Simulation summary

[DFT-PBEsol] Hf1 O6 Sr2 Ti1 (space group I4/m, #87), (100) facet, d_slab = 5.6 Å: mean distance to the nearest neighbour = 2.005 Å, distance between the film's outermost nuclei = 4.737 Å, shortest distance between two atoms = 1.761 Å
[DFT-PBEsol] O4 Sc1 Ta1 (space group I-4m2, #119), (100) facet, d_slab = 3.9 Å: ionization potential = 7.4 eV
[DFT-PBE] Co2ZrSi2 (space group I4/mmm), (100) surface, 3.7 Å film (remark: doubtful: it includes the strain energy of another functional's geometry): surface energy = 2.4 J/m²
[rev-vdW-DF2] bcc W: density of states within about 0.4 eV of the Fermi level = 0.467 states/eV per atom
[DFT-PBE] F6 K2 Ti1 (space group P-3m1, #164): lattice constant a = 5.825 Å, lattice constant c = 4.765 Å [experiment: a = 5.72, c = 4.66 Å (J1_13 type)]
[SevenNet-0 (machine-learned potential)] Co1 Fe1 Ni1 (space group Imm2, #44) (remark: without LO-TO splitting): top optical phonon = 218 cm⁻¹
[DFT-PBEsol] Sb2 Th1 (space group Cmme, #67), Sn incorporated on the Sb sublattice (5-fold site), +1.5% (110) epitaxial strain, dopant fraction 1/16: lattice constant a = 6.139 Å, lattice constant b = 6.267 Å, lattice constant c = 9.134 Å, mean distance from the doped site to its 5 nearest neighbours = 3.250 Å, change in volume per atom = 0.060 %
[LAK] Li2La2Ge3 (space group Cmcm): volume = 23 Å³ per atom [experiment: volume = 21.55 Å³/atom (200 K, diffraction)]